Simulation summary

[HSE06] Cu4ZnHgSn2Se6Te2 in Cm, [010] axis strained by +3%, remaining dimensions unchanged: calculated band gap = 0.4 eV
[r2SCAN+rVV10] CsCl-type RhIn in Pm-3m, +0.5% uniaxial strain along [111]: calculated band gap = 0.0 eV
[LDA] indium gallium aluminum antimonide InGa2AlSb4 in Aem2: calculated band gap = 0.3 eV
[HSE06] CdZnGe2As4 in I-4, uniaxial strain ε = +1.6% along [001]: calculated band gap = 0.7 eV
[MS-B86bl] Nb-Pt-Al compound Nb2Pt5Al in Pmmm: calculated band gap = 0.0 eV
[HSE06] strontium niobium nitride Sr3NbN3 in Cmcm: calculated band gap = 1.6 eV
[PBEsol+DMFT] lanthanum copper cobalt phosphide LaCuCoP2 in I-4m2: calculated band gap = 0.0 eV
[GW (G0W0 from PBE)] hexagonal CdTe: calculated band gap = 1.4 eV; vs measured: CdTe (P63mc): band gap 1.47 eV (film, UV-Vis absorption)
[OFR2] Pt-Fe compound PtFe15 in Pm-3m: calculated band gap = 0.0 eV
[DD-RSH-CAM] coesite (SiO2) in C2/c: calculated band gap = 10.4 eV; vs measured: SiO2 (amorphous): band gap 8.9 eV (approximate)
[r2SCAN] Ba2Ni4Zn3Ga in P-4m2: calculated band gap = 0.0 eV
[sX-LDA] HRhS2 in Pmn21, biaxial ε_∥ = +1.6%, (010) plane (remark: doubtful: the k-points may have missed a band edge, or a crossing of bands): calculated band gap = 1.4 eV
[HISS] Co-Pd-Au-In compound CoPdAu2In in P3m1, [0001] axis strained by +2%, remaining dimensions unchanged: calculated band gap = 0.0 eV
[HSE06+D3(BJ)] MoSeTe in P-3m1: calculated band gap = 0.8 eV
[PBEsol] K2InBr4Cl in I4mm: calculated band gap = 2.6 eV
[r2SCAN+D4] C4H3BrN2 in P21/c, P = 2 GPa: calculated band gap = 3.2 eV
[vdW-DF2] Na2SeS in P63mc, +1.6% biaxial strain in the (10-10) plane: calculated band gap = 0.8 eV
[r2SCAN] yttrium copper antimonide Y2Cu4Sb5 in I4/mmm: calculated band gap = 0.0 eV
[PBEsol] In3AlN3As in P3m1, using the In3AlN3P cell parameters: calculated band gap = 0.0 eV
[CAM-B3LYP] Rb2GeClBr5 in I4mm, using the Cs2GeClBr5 cell parameters: calculated band gap = 5.0 eV
[rev-vdW-DF2] ordered Sc0.75Al0.25N in Cmmm: calculated band gap = 0.3 eV
[r2SCAN] tantalum niobium nitride TaNbN in Cm, biaxial ε_∥ = -0.75%, (001) plane: calculated band gap = 0.0 eV
[r2SCAN] Ni3In in Pm-3m: calculated band gap = 0.0 eV; vs measured: Ni3In (P63/mmc): band gap 0 eV (a metal, no gap)
[HSE06] HfTi3Si2C6 in P3m1, uniaxial strain ε = +0.8% along [11-20]: calculated band gap = 1.4 eV